formula & symmetry & case & experiment & functional & remark & result \\
\hline
BiLiO$_6$Sn$_2$ & R3 & P = 2 GPa & - & DFT-PBEsol & - & volume per atom 12.4 Å^3/atom \\
AuBr$_2$Na & R$\bar{3}$m & - & - & DFT-PBEsol & - & CBM effective mass 0.24 m0 \\
MoNSiW & Pmm2 & - & - & DFT-PBE & without LO-TO splitting & highest Γ-point phonon frequency 508 cm-1 \\
lanthanum aluminate & P3m1 & - & La2Al2O6 (R-3c): formation enthalpy = -3588 kJ/mol, or -3.7185 eV/atom (298 K) & rSCAN & - & ΔH$_f$ -3.05 eV atom⁻¹ \\
Co & Fm-3m & no spin & - & DFT-PBE & doubtful: it includes the strain energy of another functional's geometry & total energy with respect to the ferromagnetically initialised solution 141.3 meV per Co atom \\
F$_4$HgRb$_2$ & I4/mmm & P = 1.5 GPa & - & DFT-PBEsol & - & theoretical electronic band gap 1.86 eV \\
hcp Pt & P63/mmc & - & Pt (Fm-3m): volume = 15.08 Å³/atom (diffraction) & GFN1-xTB (tight binding) & doubtful: it relaxed to a cell whose proportions differ from the given one's by over 8% & volume per atom 17.7 Å^3/atom \\
Ge$_3$NiPt$_2$Ti$_3$ & I$\bar{4}$m2 & (001) biaxial strain, ε = +1.2% & - & DFT-PBE & doubtful & CBM effective mass 1.49 m0 \\
Al$_2$As$_4$Ga$_3$P & R3m & - & - & MACE-MPA-0 (machine-learned potential) & - & volume per atom 23.0 Å^3/atom \\
SiGeO4 & P1 & at 2 GPa & - & DFT-PBEsol & doubtful & hole eff. mass (directional harmonic avg.) 2.931 m0 \\
MgSn3O4 & Cm & +1.2% uniaxial strain along [001] & - & PBE0@PBE & - & theoretical electronic band gap 2.54 eV \\
SSe$_3$SnTi & P3m1 & - & - & DFT-PBE & - & DOS near E$_F$ (about ±0.2 eV) 0.108 states/eV per atom \\
Cr$_2$Na$_5$Ni$_4$O$_{12}$ & P$\bar{1}$ & - & - & PBE+U & - & unit-cell edge length a 5.987 Å; b 7.035 Å; length of lattice vector c 7.049 Å \\
GeSi$_3$Ti$_2$Zr$_2$ & Pm & +2.25% shear, axes [100] and [001] & - & DFT-PBEsol & - & DOS near E$_F$ (about ±0.2 eV) 0.290 states/eV per atom; strain energy 2.470 meV/atom; shear stress 2.146 GPa \\
Bi$_3$GeS$_7$Sb & P3m1 & - & - & optB88-vdW & - & hole eff. mass (directional harmonic avg.) 0.431 m0 \\
GeMn$_3$ & Pm$\bar{3}$n & uniaxially strained by +1% along [001] & - & DFT-PBEsol & - & mass per unit volume 8.794 g/cm3; mean nearest-neighbour (NN) spacing 2.299 Å; distance from manganese to the closest atom in its first coordination shell 2.222 Å; longest Mn bond length in the first coordination shell 2.755 Å; mean lateral strain ε$_{lat}$ -0.309 % \\
Ga$_2$InO$_6$Sc & R3 & uniaxially strained by +2% along [1$\bar{1}$00] & - & SevenNet-0 (machine-learned potential) & - & volume per atom 11.3 Å^3/atom \\
1T-titanium diselenide & P$\bar{3}$m1 & - & - & DFT (LDA) & - & in-plane ρ$_0$ × λ (⊥ c) 25.79 10⁻¹⁶ Ω m²; c-axis resistivity–mean free path product 44.80 10⁻¹⁶ Ω m² \\
CoFeNi$_2$ & I$\bar{4}$m2 & - & - & EAM (force field) & - & elastic constant C$_{44}$ 113.3 GPa; Poisson's ratio (Voigt–Reuss–Hill average) 0.326; longitudinal wave velocity of the polycrystalline aggregate 5.316 km/s; transverse wave speed c$_T$ in a polycrystalline solid 2.701 km/s; Debye temperature from elastic constants 403.5 K \\
PtS$_2$Se$_2$Zr & P$\bar{3}$m1 & +4.5% shear, axes [1$\bar{1}$00] and [11$\bar{2}$0] & - & r2SCAN+D3(BJ) & - & DOS near E$_F$ (about ±0.4 eV) 0.110 states/eV per atom \\
ordered Ga$_{0.5}$Al$_{1.5}$S$_3$ & R3 & (0001) biaxial strain, ε = +1.6% & - & HSE06+D3(BJ) & - & theoretical min. direct gap 2.996 eV \\
CuO & P42/mmc & +3% shear strain between [110] and [001] & - & DFT-PBE & - & lowest q = 0 optical phonon frequency ν$_{opt}$ (minus sign if imaginary) 172.4 cm-1 \\
Cu$_6$SbSn & P4/mmm & - & - & SevenNet-l3i5 (machine-learned potential) & - & lowest q = 0 optical phonon frequency ν$_{opt}$ (minus sign if imaginary) 60.52 cm-1 \\
Sr2ZnN2 & I4/mmm & -1% biaxial strain in the (100) plane & unstrained Sr2ZnN2 (I4/mmm): volume = 19.24 Å³/atom (diffraction) & DFT-PBEsol & - & volume per atom 18.4 Å^3/atom \\
HfSiO4 & Cmmm & - & HfSiO4 (I41/amd): volume = 10.73 Å³/atom (diffraction) & PW91 & - & volume per atom 10.4 Å^3/atom \\
3R-MoSSe & R3m & - & - & HSE06@PBE & - & theoretical min. direct gap 2.221 eV \\
AsGa$_3$InSb$_3$ & Cm & - & - & DFT-PBEsol & - & ΔH$_f$ -0.13 eV atom⁻¹ \\
1T-nickel ditelluride & - & - & - & DFT (LDA) & - & DOS near E$_F$ (about ±0.2 eV) 0.527 states/eV per atom; average v$_F$ 6.304 10⁵ m/s \\
Sc2AlN3 & C2/m & - & - & DFT-r2SCAN & doubtful: it includes the strain energy of another functional's geometry & ΔH$_f$ -1.88 eV atom⁻¹ \\
MoTi & Pm$\bar{3}$m & - & - & DFT-PBE & - & ΔH$_f$ -0.03 eV atom⁻¹ \\
ordered GaP$_{0.5}$As$_{0.5}$ & R3m & constrained to the In$_2$PAs lattice & unstrained GaP0.5As0.5 (alloy, F-43m): band gap = 2.0 eV (300 K) & DFT-HSE06 & - & theoretical electronic band gap 0.16 eV \\
cubic perovskite strontium zirconate & - & P = 5 GPa & - & PET-OMat-S (machine-learned potential) & without LO-TO splitting & highest Γ-point phonon frequency 580 cm-1 \\